Computed values

| Compound | Symmetry | Case | measured | Theory | Remark | Result |
|---|---|---|---|---|---|---|
| Sc2InN3 | Immm | - | - | GGA-PBEsol | - | calculated band-gap energy 1.07 eV |
| cadmoselite (CdSe) | - | neutral Cd monovacancy (V_{Cd}), 36-atom cell | - | PBE+D3(BJ) | doubtful | total magnetization of the cell 0.499 Bohr magnetons; max. atomic spin moment ms 0.100 Bohr magnetons |
| BaTl2(11-20) | P63/mmc | 10.5 Å film | - | GGA-PBEsol | - | calculated band-gap energy 0.00 eV |
| ordered Si0.5Ge0.5 | C2/m | - | Si0.5Ge0.5 (alloy, amorphous): optical gap 1.45 eV (film, hydrogenated a-Si,Ge:H, about 50 at.% Ge, glow discharge, Tauc plot) | SCAN | - | calculated band-gap energy 0.78 eV |
| MnNbAs2 | P-3m1 | - | - | GGA-PBE | - | volume per atom 16.9 Å3/atom |
| AgBiO2 | R-3m | - | - | MACE-MPA-0 (machine-learned potential) | - | volume per atom 18.9 Å3/atom |
| ordered Mg0.5Cd0.5ZnSiO4 | C2/m | - | - | PBE+D3(BJ) | doubtful: it includes the strain energy of another functional's geometry | formation energy referenced to the Imma phases of MgZnSiO4 and CdZnSiO4 18.16 meV/atom |
| TiVSi4(010) | P2/c | 16.9 Å film | - | GGA-PBE | - | surface energy 1.87 J/m² |
| BaSrTi2O6 | I4mm | N substituting for O (site 2 of 2), 16.7% N | - | GGA-PBEsol | - | lattice constant a 5.566 Å; c lattice constant 7.989 Å; mean distance between the dopant and its 2 nearest neighbours 2.015 Å; change in average atomic volume 1.276 % |
| MnBi(10-10) | P63/mmc | 14.9 Å film | - | GGA-PBE | - | mean density of states in a window of roughly ±0.2 eV centred on EF 0.471 states/eV per atom; spin polarisation near the Fermi level -11.85 %; max. atomic spin moment ms 3.649 Bohr magnetons |
| ZrSe3 | P21/m | two-dimensional crystal, 1 layer | - | r2SCAN+rVV10 | - | ionization potential 5.55 eV |
| CrOCl | Pmmn | - | - | r2SCAN+rVV10 | - | conduction-band effective mass 1.51 m_e |
| SiO2 | I41/amd | N at the O position (N_{O}), 5% N | - | GGA-PBE | doubtful | max. atomic spin moment ms 0.285 Bohr magnetons |
| BN | Fmm2 | two-dimensional crystal, 3 layers | BN (hexagonal, trilayer, P63/mmc): band gap 6.2 eV (few layers, doped, 3 layers, 4.7 K, scanning tunnelling spectroscopy) | HSE06@PBE | - | calculated band-gap energy 5.08 eV |
| ZrSeTe | P-6m2 | Sb at the Te position (Sb_{Te}), 25% Sb | - | rev-vdW-DF2 | - | mean density of states in a window of roughly ±0.4 eV centred on EF 0.596 states/eV per atom |
| Ga3NAs2(100) | I-4m2 | 7.6 Å film | - | PET-OMat-S (machine-learned potential) | - | surface energy 0.45 J/m² |
| ordered Hg0.4Zn0.6S(11-20) | R3m | 7.8 Å film | - | rev-vdW-DF2 | - | calculated band-gap energy 1.49 eV |
| Au3In2Sb | C2/m | - | - | GGA-PBEsol | - | lattice constant a 8.656 Å; lattice parameter b 5.233 Å; c lattice constant 5.762 Å; density 12.44 g/cm^3; average distance from each atom to its closest neighbor 2.840 Å; lattice parameter β (conventional cell) 105.4 deg |
| ordered Na0.25Li0.75Ge2N3 | Cm | - | - | GGA-PBE | - | volume per atom 11.8 Å3/atom |
| diamond-cubic Ge(001) | Fd-3m | 13.0 Å film, hydrogen-capped | - | DFT-LDA | - | ionization potential 4.79 eV |
| Ga3Al2As2Sb3 | R3m | - | - | GGA-PBE | - | lattice constant a 4.260 Å; c lattice constant 52.18 Å |
| Ta3ZrNb2N3 | Cm | - | - | MACE-MPA-0 (machine-learned potential) | - | compression modulus 261 GPa |
| WGeSi | I4mm | - | - | optB88-vdW | - | mean density of states in a window of roughly ±0.4 eV centred on EF 0.209 states/eV per atom |
| SnSi3O8 | Cmmm | neutral O vacancy (next to 1 O, 2 Si and 1 Sn), 24-atom cell | - | r²SCAN | - | average outward breathing displacement of the defect's nearest neighbours -0.208 Å; max. displacement of host atoms 0.769 Å |
| ordered In0.6Ga0.4P0.6As0.4 | Cm | - | - | GGA-PBE | - | lattice constant a 13.77 Å; lattice parameter b 4.135 Å; c lattice constant 10.17 Å; density 4.786 g/cm^3; average distance from each atom to its closest neighbor 2.480 Å; lattice parameter β (conventional cell) 119.5 deg |
| PdSeO3 | P21/m | two-dimensional crystal, 1 layer | - | DFT-LDA | doubtful: it includes the strain energy of another functional's geometry | formation enthalpy -0.78 eV atom⁻¹ |
| Zr2CN(11-20) | R-3m | 4.9 Å film | - | GGA-PBEsol | - | WF 3.37 eV |
| Cd3Br2Cl4 | P-1 | - | - | PET-MAD-S 1.6+D3(BJ) (machine-learned potential) | - | compression modulus 22 GPa |
| ordered In0.5GaAl0.5O3 | R3 | neutral In-on-Ga antisite defect (In_{Ga}) (site 2 of 2), 40-atom cell, from the pure elements | - | DFT-LDA | - | energy of formation 1.18 eV |
| GaGeTe | - | neutral Ga vacancy in a sheet, 24-atom cell | - | GGA-PBE | - | out-of-plane distance between the outermost atoms 8.517 Å; average outward breathing displacement of the defect's nearest neighbours -0.086 Å; max. displacement of host atoms 1.443 Å |
| Li2CdMn3O8 | R-3m | neutral Li monovacancy (V_{Li}), 28-atom cell | - | GGA-PBE | - | average outward breathing displacement of the defect's nearest neighbours 0.024 Å; max. displacement of host atoms 1.441 Å |
| TcNi | P4/mmm | - | - | GGA-PBEsol | - | volume per atom 12.1 Å3/atom |